* IrRh3 [P4/mmm]: GGA-PBEsol volume 14 Å³ per atom
* BaIrGeO₆ [#149]: HSE (remark: not the ground state) shear modulus (Hill average) 44.37 GPa, Young's modulus (Hill average) 116.9 GPa, elastic constant C11 218.6 GPa, elastic constant C12 109.0 GPa, elastic constant C13 57.03 GPa, elastic constant C33 130.6 GPa
* CaAuHg₃ [#107]: GGA-PBEsol density of states within about 0.2 eV of the Fermi level 0.445 states/eV per atom, elastic constant C11 52.11 GPa, elastic constant C12 59.34 GPa, elastic constant C13 49.94 GPa, elastic constant C33 98.89 GPa, elastic constant C44 13.72 GPa
* TiPdGe [P-6m2]: TPSS volume 15 Å³ per atom; vs observed: TiPdGe (P-62m): volume 15.52 Å³/atom (293 K, diffraction)
* Sr2LiO2Br [R-3m]: r²SCAN (remark: doubtful) hole mass (harmonic mean over directions) 3.631 m_e
* CaIn₄BiSb [#8]: HSE12 (remark: doubtful: it relaxed to a cell whose proportions differ from the given one's by over 8%) density of states within about 0.4 eV of the Fermi level 0.400 states/eV per atom, energy of mixing from CaIn4Bi2 and CaIn4Sb2 in the C2/m structure 2.169 meV/atom
* Mg₂RhAl₃ [#194]: HSE (remark: doubtful: it includes the strain energy of another functional's geometry) formation energy -0.5 eV per atom
* CaMgHf₂O₆ [#44]: evGW0@r2SCAN computed band gap 6.0 eV
* epsilon1-Cu₃Ge, -0.75% biaxial strain in the (001) plane: r²SCAN lowest optical phonon at the zone centre (negative if imaginary) 100.2 cm⁻¹
* TiTaNb₄N₆ [#187]: r2SCAN+SOC density of states within about 0.4 eV of the Fermi level 0.269 states/eV per atom
* Sn₂Te₂SeS [#6]: r²SCAN formation energy -0.2 eV per atom
* CdAl₃N [#221]: r²SCAN (remark: doubtful) density of states within about 0.2 eV of the Fermi level 0.373 states/eV per atom
* Sc₂In₂BN₅ [#160]: r²SCAN (remark: without LO-TO splitting) highest zone-center phonon 718 cm⁻¹
* NaIn₂GaI₄ [#10], -0.75% uniaxial strain along [001]: rev-vdW-DF2 volume 39 Å³ per atom
* MgAg2GeS4 [I-4]: DFT-LDA electron effective mass 0.17 electron masses
* Ba₃GaO [#221]: HSE computed band gap 0.0 eV
* YPd₂Al [#194], at 12 GPa: OFR2 density of states within about 0.2 eV of the Fermi level 0.532 states/eV per atom
* GdSiO [C2/m], -2% uniaxial strain along [11-20]: r²SCAN volume 18 Å³ per atom
* HfZrPt2Ga4 [Amm2], at 16 GPa: MACE-MPA-0 (machine-learned potential) volume 16 Å³ per atom
* Ti₃SnO₈ [#21]: PET-OMAD-S (machine-learned potential) shear modulus (Hill average) 45.40 GPa, Young's modulus (Hill average) 125.4 GPa, highest zone-centre vibration of the computed cell 791.4 cm⁻¹, energy of mixing from TiO2 and SnO2 in the I41/amd structure 29.60 meV/atom, Poisson's ratio (Hill average) 0.382, longitudinal speed of sound in a polycrystal 7.259 km/s
* Cu₄LiI₅ [#166]: GFN1-xTB (tight binding) elastic constant C33 91.34 GPa, elastic constant C44 29.42 GPa, Poisson's ratio (Hill average) 0.304, longitudinal speed of sound in a polycrystal 4.030 km/s, transverse speed of sound in a polycrystal 2.140 km/s, elastic Debye temperature 244.8 K
* ordered Mg₀.₇₅Cd₀.₂₅Ge₂ [#166]: vdW-DF2 formation energy 0.0 eV per atom
* LaYNb₂O₈ [#82]: r²SCAN density 5.665 g/cm³, mean distance to the nearest neighbour 1.963 Å, lattice constant a 5.303 Å, lattice constant c 11.29 Å, mean distance from Y to its 8 nearest neighbours 2.389 Å, mean distance from La to its 8 nearest neighbours 2.475 Å
* NiCuAl₂ [#123]: r²SCAN formation energy -0.5 eV per atom
* TaNbAg₃ [#63]: r²SCAN formation energy 0.3 eV per atom
* TaNbCu₃Al₃ [#99], +3% biaxial strain in the (001) plane: HSE (remark: without LO-TO splitting) highest zone-center phonon 307 cm⁻¹
* Zr₃TiP₂Te₄ [#6]: rev-vdW-DF2 volume 25 Å³ per atom
* BaAsF [#63], +2% biaxial strain in the (001) plane: AM05 (remark: doubtful) density of states within about 0.2 eV of the Fermi level 0.174 states/eV per atom
* NaCaLaBr₆ [#143], -1.5% biaxial strain in the (11-20) plane: r2SCAN+SOC energy relative to the unstrained cell 2.031 meV/atom, mean in-plane stress, positive in tension -0.766 GPa
* AgGaC₄N₄ [#215]: GGA-PBEsol formation energy 0.5 eV per atom
* ZrRhPt [P63/mmc]: r²SCAN phonon-limited resistivity at 300 K 39 μΩ cm
* CuO [F-43m]: HISS volume 11 Å³ per atom; vs observed: CuO (C2/c): volume 10.13 Å³/atom (diffraction)